Within EAM (force field), intermetallic PtAg₃Cu₄ [Pmm2, orthorhombic] (+1.5% equibiaxial strain in (010)) is found to have a strain energy per atom of 1.825 meV per atom and an average in-plane stress (tensile positive) of 1.288 GPa.
the barium iridium rhodium oxide BaIrRhO₆ [P-31m, trigonal] was studied in DFT (PBEsol) (remark: doubtful), where its density equals 6.641 g/cc.
intermetallic W₂Co₃PtNi₂ [Pmm2, orthorhombic] (with the lattice vectors of Fe₂Co₃PtNi₂) was studied in DFT (r2SCAN), where its bulk modulus K equals 343 GPa.
intermetallic Co₃Pd₅ [P4/mmm, tetragonal] (+3% biaxial strain parallel to (001), zero out-of-plane strain) was studied in TM, where its electronic DOS in a window of about ±0.2 eV centered on the Fermi energy equals 0.930 states/eV per atom, its spin polarization near the Fermi level equals -68.04 % and its highest spin moment of any atom equals 2.088 Bohr magnetons.
Within HSE12s, intermetallic CaYLi₂Pb₂ [P-3m1, trigonal] is found to have an electronic DOS in a window of about ±0.2 eV centered on the Fermi energy of 0.389 states/eV per atom.
Within DFT (PBEsol), Li₃TaS₃Te [R3m, rhombohedral] (remark: without LO-TO splitting) is found to have a highest phonon wavenumber at q = 0 (without LO–TO splitting) of 452 1/cm.
N-Nb2O5 [C2/m] was studied in HISS, where its V/N equals 14 Å3/atom. As measured, Nb2O5 (C2/c) has a volume of 11.91 Å³/atom (diffraction).
8H-zinc sulfide (+2.4% equibiaxial strain in (11-20)) was studied in DFT-LDA, where its me* equals 0.15 m_e. In experiments on unstrained ZnS (hexagonal (C6v)), the electron mass is 0.28 m_e (single crystal).
Within MS1, intermetallic WIr₂Co [I4/mmm, tetragonal] (spin-parallel state) is found to have an electronic DOS in a window of about ±0.4 eV centered on the Fermi energy of 0.498 states/eV per atom, a spin polarization near the Fermi level of -5.73 % and a highest spin moment of any atom of 1.765 Bohr magnetons.
Within DFT (PBEsol), wurtzite InP [P63mc] (-1.6% biaxial strain in the (10-10) plane) is found to have a V/N of 25 Å3/atom. Measurements on unstrained InP (F-43m) find a volume of 25.41 Å³/atom (diffraction).
YUO4 [P4/mmm] was studied in DFT (PBEsol) (remark: doubtful), where its electronic DOS in a window of about ±0.2 eV centered on the Fermi energy equals 0.805 states/eV per atom and its spin polarization near the Fermi level equals 97.10 %.
Within DFT (PBEsol), intermetallic Nb₃Cu [Cmmm, orthorhombic] (with the lattice vectors of V₃Cu) is found to have a bulk modulus K of 442 GPa.
the magnesium niobium oxide Mg₃Nb₂O₈ [C2/m, monoclinic] was studied in DFT (r2SCAN), where its absorption edge at α = 10 μm⁻¹ equals 5.294 eV, its R at 589 nm equals 11.45 %, its refractive index at 589 nm equals 2.023, its optical constant k at λ = 589 nm equals 0.000, its refractive index at 193 nm equals 2.205 and its optical constant k at λ = 193 nm equals 0.988.
Within DFT (r2SCAN), YAlGeO₅ [Pbam, orthorhombic] ([100], [001] shear strain component = +1.12%) is found to have a me* of 0.49 m_e.
Ag2HfSe3 [Cmc21] was studied in TASK, where its calculated direct gap Eg,dir equals 1.496 eV.
C2N2Se [Cmce] was studied in r2SCAN+rVV10, where its V/N equals 20 Å3/atom. In experiments on C2N2Se (Pbca), the volume is 18.94 Å³/atom (200 K, diffraction).